First-principles data

PBE+D3(BJ) predicts that trigonal Nb3Se8V [P3m1] (+1.12% shear strain between [0001] and [1-100]) has a density of states within about 0.4 eV of the Fermi level of 0.650 states/eV per atom, a spin polarisation near the Fermi level of -8.52 %, a largest spin moment on one atom of 0.832 μB, an energy relative to the unstrained cell of 0.156 meV/atom and a shear stress of 0.217 GPa.
vdW-DF2 predicts that hexagonal CNNbTa [P-6] has a density of states within about 0.4 eV of the Fermi level of 0.418 states/eV per atom.
DFT-PBEsol gives PtNi5 [Cmmm] (no spin) (remark: doubtful: the average over energy may be far from the value at the Fermi level itself, and can even change the other way) a density of states within about 0.4 eV of the Fermi level of 2.057 states/eV per atom.
DFT-PBEsol gives orthorhombic C7NbTa6 [Immm] (+1% biaxial strain in the (001) plane) a density of states within about 0.4 eV of the Fermi level of 0.323 states/eV per atom, an energy relative to the unstrained cell of 4.820 meV/atom and a mean in-plane stress, positive in tension of 6.933 GPa.
DFT (LDA) predicts that hexagonal MoN2W [P63/mmc] has a density of states within about 0.4 eV of the Fermi level of 0.358 states/eV per atom and an energy relative to the P3m1 order with 12% unlike pairs of -41.83 meV/atom.
DFT (r2SCAN) gives tetragonal Co3Ni2Si10 [I4/mmm] (-1.6% biaxial strain in the (110) plane) a density of states within about 0.4 eV of the Fermi level of 0.200 states/eV per atom.
DFT (LDA) predicts that rhombohedral AsBaCo2O8P [R3] (remark: doubtful) has a density of states within about 0.4 eV of the Fermi level of 0.334 states/eV per atom and a spin polarisation near the Fermi level of -99.25 %.
DFT-PBE predicts that monoclinic CrO2Pd [C2/m] (-2.25% biaxial strain in the (010) plane) has a density of states within about 0.4 eV of the Fermi level of 0.269 states/eV per atom, a largest spin moment on one atom of 2.614 μB and a mean in-plane stress, positive in tension of -9.230 GPa. Measurements on unstrained CrO2Pd (delafossite, R-3m) find an ordered moment of 2.2 μB (single crystal, for Cr, 2 K, single-crystal neutron diffraction).
DFT-PBEsol predicts that monoclinic Nb3S8Ta [P2/m] (-1.5% biaxial strain in the (001) plane) has a density of states within about 0.4 eV of the Fermi level of 0.548 states/eV per atom, an energy relative to the unstrained cell of 4.852 meV/atom and a mean in-plane stress, positive in tension of -2.708 GPa.
rSCAN predicts that trigonal Al12CuNiPt2 [P3m1] (at 20 GPa) has a density of states within about 0.4 eV of the Fermi level of 0.251 states/eV per atom.
DFT-PBEsol gives tetragonal Co3Nb2Ta [P4/mmm] (no spin) a density of states within about 0.4 eV of the Fermi level of 1.074 states/eV per atom and an energy relative to the ferromagnetic start of -100.7 meV per Co atom.
revTPSS predicts that orthorhombic MoNi2Ru [Pmmm] has a density of states within about 0.4 eV of the Fermi level of 1.200 states/eV per atom.
DFT-PBE gives tetragonal Ca2Cu6P5 [I4/mmm] (+1% biaxial strain in the (001) plane) a density of states within about 0.4 eV of the Fermi level of 0.207 states/eV per atom and an energy relative to the unstrained cell of 0.983 meV/atom.
DFT-PBEsol gives orthorhombic AgAlCu2 [Imm2] (-2.4% uniaxial strain along [001], other dimensions held) a density of states within about 0.4 eV of the Fermi level of 0.288 states/eV per atom and a uniaxial stress, positive in tension of -4.386 GPa.
DFT-PBE gives orthorhombic Al4Co6TaZr [Pmm2] a density of states within about 0.4 eV of the Fermi level of 0.523 states/eV per atom, a spin polarisation near the Fermi level of 23.00 % and a largest spin moment on one atom of 0.610 μB.
rev-vdW-DF2 predicts that orthorhombic I2MoP2W [Pmc21] (-4.5% biaxial strain in the (010) plane, other dimensions held) has a density of states within about 0.4 eV of the Fermi level of 0.516 states/eV per atom, an energy relative to the unstrained cell of 50.33 meV/atom and a mean in-plane stress, positive in tension of -9.002 GPa.
DFT-PBEsol predicts that monoclinic CHf3N2 [C2/m] (-1% biaxial strain in the (001) plane) has a density of states within about 0.4 eV of the Fermi level of 0.246 states/eV per atom, an energy relative to the unstrained cell of 4.912 meV/atom and a mean in-plane stress, positive in tension of -6.864 GPa.
DFT-PBE gives monoclinic N7Nb4Ta3 [C2/m] (at 1.5 GPa) a density of states within about 0.4 eV of the Fermi level of 0.386 states/eV per atom.
rVV10 gives trigonal As3Ga3N4Sb2 [P3m1] a density of states within about 0.4 eV of the Fermi level of 0.349 states/eV per atom.
DFT (r2SCAN) gives monoclinic O8Ta3V [P2/m] a density of states within about 0.4 eV of the Fermi level of 0.329 states/eV per atom, a spin polarisation near the Fermi level of 42.90 % and a largest spin moment on one atom of 2.296 μB.
WC predicts that tetragonal O9Pb3Ru2Sn [P4/mmm] has a density of states within about 0.4 eV of the Fermi level of 0.401 states/eV per atom, a spin polarisation near the Fermi level of -14.47 % and a largest spin moment on one atom of 1.100 μB.
DFT-PBEsol gives trigonal C3MoSi2 [P3m1] a density of states within about 0.4 eV of the Fermi level of 0.270 states/eV per atom.
DFT-PBEsol gives trigonal Al5Cu [P-3m1] (-3% uniaxial strain along [0001]) a density of states within about 0.4 eV of the Fermi level of 0.353 states/eV per atom, an energy relative to the unstrained cell of 3.710 meV/atom and a uniaxial stress, positive in tension of -1.592 GPa.
WC gives orthorhombic CoMn2Ni [Pmmm] a density of states within about 0.4 eV of the Fermi level of 1.298 states/eV per atom and a largest spin moment on one atom of 2.366 μB.